Crystal	Space group	Theory	Remark	Isotropic shear modulus [GPa]	Isotropic Young's modulus [GPa]	Isotropic Poisson's ratio	Elastic constant C11 [GPa]	Elastic constant C12 [GPa]	Elastic constant C13 [GPa]	experiment
PbF2	Fm-3m	RPBE	-	20.6	55.1	0.338	92.7	38.7	38.7	shear modulus 22.7 GPa (β), Young's modulus 60.6 GPa (β), Poisson's ratio 0.33 (β), C11 88.8 GPa (fluorite, single crystal), C12 47.2 GPa (cubic, single crystal, 300 K)
B2 MgAg	Pm-3m	vdW-DF3-opt2	-	29.4	77.2	0.314	86.7	60.6	60.6	C11 83.8 GPa (beta', single crystal, 300 K), C12 56.35 GPa (single crystal, 300 K, ultrasonic pulse-echo)
rutile zinc(II) fluoride	P4₂/mnm	vdW-DF-cx	-	34.8	94.2	0.353	121	93.6	89.4	shear modulus 39.37 GPa (rutile, 296 K, Hill average from single-crystal elastic constants, ultrasonic pulse), Poisson's ratio 0.341 (rutile, 298 K, Hill average of single-crystal constants, ultrasonic pulse), C11 125.5 GPa, C12 91.8 GPa, C13 83 GPa
zinc-blende aluminium arsenide	-	r2SCAN0	-	47.5	119	0.254	124	58.9	58.9	shear modulus 44 GPa, Young's modulus 116 GPa, Poisson's ratio 0.27, C11 119.9 GPa (zincblende), C12 57 GPa (zincblende, 298 K)
δ-niobium(III) nitride	-	BEEF-vdW	-	123	324	0.320	655	123	123	shear modulus 165 GPa (Voigt average of elastic constants measured by neutron scattering), Young's modulus 360 GPa (cubic, 298 K), Poisson's ratio 0.26 (sound velocity), C11 608 GPa (295 K, neutron scattering), C12 134 GPa (295 K, neutron scattering)
wurtzite AlN	P63mc	HSE	-	131	326	0.244	408	141	110	shear modulus 126 GPa (ceramic, hot-pressed), Young's modulus 350 GPa (hexagonal, ceramic, approximate), Poisson's ratio 0.25 (hexagonal, ceramic), C11 410.5 GPa (single crystal, 300 K), C12 149 GPa, C13 100 GPa
diamond cubic elemental tin	-	rVV10	-	18.2	46.7	0.280	52.2	26.9	26.9	C11 70 GPa (inelastic neutron scattering data), C12 29.3 GPa (gray tin); Sn (I41/amd): Young's modulus 54.3 GPa (polycrystal, 291 K, cast, static or longitudinal vibrations); Sn (beta (white tin), I41/amd): Poisson's ratio 0.33; Sn (β, I41/amd): shear modulus 18 GPa
cementite (triiron carbide)	-	optB86b-vdW	-	75.3	203	0.346	376	167	131	shear modulus 74 GPa (laser ultrasonics at room temperature), Young's modulus 196 GPa (cementite, polycrystal), Poisson's ratio 0.301 (laser ultrasonics at room temperature)
EuB₆ (europium hexaboride)	Pm-3m	AM05	-	106	260	0.226	453	10.2	10.2	C11 415 GPa (single crystal, 200 K, ultrasonic), C12 42 GPa (single crystal, 200 K, ultrasonic)
α-trimagnesium dibismuthide	P-3m1	r2SCAN+D4	-	18.2	47.8	0.311	72.3	36.1	20.7	shear modulus 13.4 GPa (resonant ultrasound spectroscopy), Young's modulus 36 GPa (by resonant ultrasound spectroscopy)
alpha-diarsenic tritelluride	-	r2SCAN+rVV10	-	18.3	44.6	0.216	39.6	8.2	8.7	-
YBCO (Ba2YCu3O7)	-	optB86b-vdW	-	60.7	157	0.292	229	125	71.3	shear modulus 63.1 GPa (corrected for porosity, extrapolated to 0 K, by ultrasonic pulse-echo measurement, on a polycrystal), Young's modulus 157.9 GPa (powder, 0 K, ultrasonic pulse-echo), Poisson's ratio 0.163 (4.2% porosity)
L12 ZrRh₃	-	B3LYP	-	115	292	0.269	331	152	152	-
hafnium tin carbide MAX phase	-	AM05	-	95.1	236	0.240	263	68.4	110	Young's modulus 237 GPa
α-dilithium oxide	-	PBE0	-	75.2	176	0.168	220	22.4	22.4	Young's modulus 140 GPa (ceramic), C11 202 GPa (300 K, inelastic neutron scattering), C12 21.5 GPa (300 K, inelastic neutron scattering)
szomolnokite (FeSO₄·H₂O)	C2/c	HSE06+D3	D3 may have made this false	26.6	68.6	0.290	132	61.3	35.2	-
NaCl-type terbium(III) nitride	-	rev-vdW-DF2	-	127	304	0.199	355	75.0	75.0	-
B6O	R-3m	AM05	-	208	481	0.155	593	131	52.4	shear modulus 207 GPa (polycrystal, 99% dense, pulse-echo ultrasound), Young's modulus 470 GPa (ceramic, 298 K, with <1% boron, extrapolated to zero porosity)
gamma'-molybdenum monocarbide	P6₃/mmc	HSE06+D3	-	152	404	0.331	610	186	368	MoC (hexagonal): Poisson's ratio 0.204
Lu2O3	Ia-3	rVV10	-	68.4	179	0.304	229	114	114	shear modulus 69.31 GPa (Mn2O3 type, polycrystal, 293 K, 96% dense, resonance), Young's modulus 204 GPa (powder, sonic resonance), Poisson's ratio 0.287 (Mn2O3 type, polycrystal, 293 K, 96% dense, resonance)
crednerite (CuMnO₂)	-	GGA-PBEsol	-	41.0	111	0.350	115	61.3	91.0	-
half-Heusler GdPdBi	-	HSEsol	-	45.9	118	0.286	151	62.0	62.0	Young's modulus 102 GPa (half-Heusler, polycrystal, spark plasma sintered, PEM)
LiCaAlF6	P-31c	HSE06+D3	-	40.0	102	0.276	127	47.0	54.9	Young's modulus 110 GPa (single crystal)
Y3Ga5O12	Ia-3d	PBE0	-	91.0	232	0.278	287	118	118	shear modulus 92 GPa (garnet, single crystal, average from measured elastic constants, Brillouin scattering), Young's modulus 235 GPa (garnet, single crystal, average from measured elastic constants, Brillouin scattering), Poisson's ratio 0.28 (garnet, single crystal, average from measured elastic constants, Brillouin scattering), C11 290 GPa (garnet), C12 117.3 GPa (ultrasonic velocities)
ferrous aluminate spinel	-	r2SCAN+D3	D3 may have made this false	83.4	221	0.326	280	178	178	shear modulus 84.5 GPa (single crystal, MHz ultrasonics), Poisson's ratio 0.324 (spinel, 298 K, Hill average from single-crystal constants, ultrasonic pulse), C11 266 GPa (single crystal, MHz ultrasonics), C12 182.5 GPa (single crystal, MHz ultrasonics)
CsH₂PO₄ (caesium dihydrogen phosphate)	P2₁/m	GGA-PBEsol	-	10.4	27.2	0.312	105	10.2	11.4	-
δ′-LiAl3	Pm-3m	rVV10	-	43.5	106	0.222	131	30.0	30.0	-
Tl₃AsSe₃ (thallium arsenic selenide)	R3m	r2SCAN+rVV10	-	7.67	20.9	0.360	34.1	18.3	21.1	C11 33.9 GPa (acoustic velocity)
B2 TiCo	Pm-3m	GGA-PBEsol	-	61.4	165	0.348	254	145	145	shear modulus 54 GPa, Young's modulus 143 GPa, C11 203 GPa (rectangular parallelepiped resonance), C12 129 GPa (rectangular parallelepiped resonance)
eulytine-type bismuth orthogermanate	-	AM05	-	42.0	98.2	0.168	108	20.1	20.1	C11 115.8 GPa (single crystal, 298 K), C12 27 GPa (single crystal, 298 K)
zircon (ZrSiO₄)	-	PBE+D3	-	100	260	0.298	396	63.3	146	shear modulus 109 GPa (zircon, single crystal, 298 K, isotropic average, nonmetamict), Young's modulus 172 GPa (zircon, approximate), Poisson's ratio 0.25 (zircon, 298 K), C11 431.4 GPa (zircon, 293 K, resonant ultrasound spectroscopy), C12 70.3 GPa (zircon, single crystal, nonmetamict), C13 154.2 GPa (zircon, single crystal, 298 K)
W	Im-3m	r2SCAN+rVV10	-	166	427	0.283	568	208	208	shear modulus 160 GPa (298 K, annealed), Young's modulus 410 GPa (bcc, 293 K), Poisson's ratio 0.27 (polycrystal, 298 K, typical value, isotropic), C11 523 GPa (bcc, single crystal, 298 K), C12 204.4 GPa (bcc, 298 K)